Compound	Symmetry	Method	Remark	Result	measured
K14Ni8Sn9O32	P1	r²SCAN+U	-	largest atomic moment 1.71 μB; magnetisation 0.00 T; lead of parallel spins over the best other order -1 meV per magnetic atom	-
Mo3Co2Au3	P2/m	DFT (r2SCAN)	-	largest atomic moment 1.61 μB; magnetisation 0.00 T; size of the spin polarisation at Fermi level 0.00 %; lead of parallel spins over the best other order -76 meV per magnetic atom	-
CrNbO4	I41md	r²SCAN+U	-	largest atomic moment 2.41 μB; magnetisation 0.00 T; lead of parallel spins over the best other order -1 meV per magnetic atom	-
Ti2O3	Cmcm	r²SCAN+U	-	largest atomic moment 0.61 μB; magnetisation 0.00 T	-
Ca5As3	P63/mcm	r²SCAN+rVV10	the magnetic order is undecided	largest atomic moment 0.06 μB; magnetisation 0.05 T; size of the spin polarisation at Fermi level 3 %	-
Fe14Ni5Ge10	Amm2	DFT (r2SCAN)	the magnetic order is undecided	largest atomic moment 2.83 μB; magnetisation 0.50 T; size of the spin polarisation at Fermi level 13 %; lead of parallel spins over the best other order -1 meV per magnetic atom	-
Sr15Ta8MoO24N8	P1	DFT (r2SCAN)	the magnetic order is undecided	largest atomic moment 1.94 μB; magnetisation 0.06 T; lead of parallel spins over the best other order 0.0 meV per magnetic atom	-
Y2UZrN5H	P1	DFT (r2SCAN)	-	largest atomic moment 1.18 μB; magnetisation 0.00 T; size of the spin polarisation at Fermi level 0.00 %; lead of parallel spins over the best other order -8 meV per magnetic atom	-
Ti3CrC4	P63/mmc	DFT (r2SCAN)	-	largest atomic moment 0.73 μB; magnetisation 0.00 T; size of the spin polarisation at Fermi level 0.00 %; lead of parallel spins over the best other order -20.7 meV per magnetic atom	-
Ba3La2Bi3	P63/mcm	r²SCAN+rVV10	-	largest atomic moment 0.38 μB; magnetisation 0.00 T; size of the spin polarisation at Fermi level 0.00 %; lead of parallel spins over the best other order -5 meV per magnetic atom	-
FePd	P-3m1	DFT (r2SCAN)	-	largest atomic moment 3.26 μB; magnetisation 1.44 T; size of the spin polarisation at Fermi level 44 %; lead of parallel spins over the best other order 14.7 meV per magnetic atom	FePd (CuAu (L1_0) type, ordered, P4/mmm): ordered moment = 2.9 μB (for Fe, extrapolated to 0 K, neutron diffraction and magnetization); FePd (L1_0, P4/mmm): saturation magnetisation = 1.382 T (298 K)
Ni4In2RhRuO12	R3	r²SCANh	-	largest atomic moment 1.59 μB; magnetisation 0.17 T	-
MnV4O8(AsO4)3	P-4	r²SCAN+rVV10	-	largest atomic moment 1.31 μB; magnetisation 0.00 T; lead of parallel spins over the best other order -7 meV per magnetic atom	-
MnFe6Co4Al	P4/nmm	DFT (r2SCAN)	-	largest atomic moment 3.02 μB; magnetisation 2.07 T; size of the spin polarisation at Fermi level 8 %; lead of parallel spins over the best other order 42 meV per magnetic atom	-
GdBO3	C2/c	DFT (r2SCAN)	the magnetic order is undecided	largest atomic moment 6.87 μB; magnetisation 0.00 T; lead of parallel spins over the best other order -2 meV per magnetic atom	saturation moment per atom = 1.32 μB (powder, 2 K, magnetisation saturated in 9 T)
AlTiO3	P-1	DFT (r2SCAN)	-	largest atomic moment 0.64 μB; magnetisation 0.00 T; lead of parallel spins over the best other order -6 meV per magnetic atom	-